Q: What does r2SCAN give for Mg5Ga2Se8 (P2)?
A: The net magnetic moment μ is 0.00 μB/atom.

Task: estimate the r2SCAN+rVV10 result for Cs2K2MgIn2As4 (C2/m).
Answer: calculated bandgap 1.39 eV

Measurements on Nb1 O3 Rb1 (P-1) find a volume of 17.24 Å³/atom (diffraction).
Task: estimate the r2SCAN result for Nb1 O3 Rb1 (R3m, no. 160).
Answer: V/N 13.7 Å³/atom

Q: What does PBEsol give for Pr3Si2 (R-3)?
A: The bulk modulus B$_0$ is 52 GPa.

Task: estimate the r2SCAN result for Ti10V2Mo4N15 (I4/mmm).
Answer: rigidity modulus 184 GPa and E 458 GPa

Task: estimate the r2SCAN result for the (112) surface of IrPd4Sb5 (C2/c).
Answer: γ$_{surf}$ 0.75 J/m^2

Q: What does r2SCAN give for La1 N2 O3 Sr2 V1 (P2$_1$/c, no. 14)?
A: The net magnetic moment μ is 0.00 μB/atom.

Task: estimate the r2SCAN+rVV10 result for C1 K2 N2 (C2/m, no. 12).
Answer: self-trapped hole (STH) binding energy 0.49 eV and position of the hole polaron level relative to the valence band edge 1.21 eV

Task: estimate the r2SCAN result for ScHf6TiN10 (P-1).
Answer: rigidity modulus 140 GPa and E 339 GPa

Q: What does HSE06 give for In1 O6 Tl3 (Ia-3, no. 206)?
A: The V/N is 14.2 Å³/atom.

Task: estimate the r2SCANh result for Ba1 C24 Ca11 (Pm, no. 6).
Answer: net magnetic moment μ 0.00 μB/atom

Q: What does r2SCAN give for Ru1 Ta3 (Immm, no. 71)?
A: The V/N is 16.8 Å³/atom.

Q: What does r2SCAN+rVV10 give for Cs7 In1 Se16 Zn12 (Cm, no. 8)?
A: The net magnetic moment μ is 0.00 μB/atom.

Q: What does r2SCAN give for PdBi3 (Cmce) (no spin)?
A: The enthalpy of formation is -0.08 eV/atom.

Task: estimate the r2SCAN+U result for zircon ScVO$_4$.
Answer: net magnetic moment μ 0.00 μB/atom

Task: estimate the r2SCAN+rVV10 result for Mn3 O18 Te3 Y2 (R-3c, no. 167) (remark: the magnetic order is undecided).
Answer: maximum local moment m$_{max}$ 2.43 μ_B, μ$_{0M}$ 0.00 T and energetic preference for ferromagnetism over the lowest-lying alternative ordering -3 meV per magnetic atom